Calculated properties

WVS4 in P-3m1 by PBE → density of states within about 0.4 eV of the Fermi energy 0.247 states/eV per atom, DOS spin polarization near EF -20.80 %, highest spin moment of any atom 0.793 μB
LiAuB2Si2 in P-3m1 by PBEsol → heat of formation 0.2 eV/atom
Li2AuTl in F-43m by PW91 → V/N 18 Å^3/atom [measured: volume 17.56 Å³/atom (diffraction)]
Pt2TiCu9 in P4/mmm by MACE-MPA-0 (machine-learned potential) → isotropic shear modulus μ (Hill approximation) 47.62 GPa, Young's modulus (Voigt–Reuss–Hill average) 128.6 GPa, elastic stiffness constant C11 184.1 GPa, elastic stiffness constant C12 120.2 GPa, elastic stiffness constant C13 132.2 GPa, elastic stiffness constant C33 155.5 GPa
Li2BiNbO6 in R3, +2% biaxial strain in the (10-10) plane by r²SCAN+rVV10 → calculated Eg 1.4 eV
CsGaRe2O6 in P4/mmm, -3% biaxial strain parallel to (001) by PBEsol → lattice parameter along the a axis 5.750 angstrom, cell length c 3.836 angstrom, mass density 8.784 g cm⁻³, average nearest-neighbor distance 1.984 angstrom, shortest Ga nearest-neighbour distance 1.859 angstrom, maximum first-shell bond length around gallium 1.859 angstrom
ZnB4Ge in Pmmm, at 9 gigapascals by r2SCAN → V/N 9 Å^3/atom
wurtzite aluminium antimonide, +2% biaxial strain parallel to (10-10) by PBE (remark: doubtful) → relative permittivity εr (electronic contribution, averaged over directions) 12.19 [measured: unstrained AlSb (F-43m): electronic permittivity 10.24]
BaCrNO5 in Cm by PBE+U → V/N 17 Å^3/atom
BaMoP2O8 in C2/m, -1% biaxial strain in the (001) plane by PET-OMat-S (machine-learned potential) → energy difference ΔE with respect to the unstrained lattice 1.163 meV/atom, mean biaxial stress (tension positive) -1.285 GPa
SnGe2SiO8 in C2/m, +3% biaxial (001) strain at constant perpendicular cell length by LDA → average electron effective mass 0.23 mₑ
plumbous oxide, nanosheet, +0.5% uniaxial strain along the shortest lattice vector by PBE+D3(BJ) → conduction band minimum below the vacuum level 2.0 eV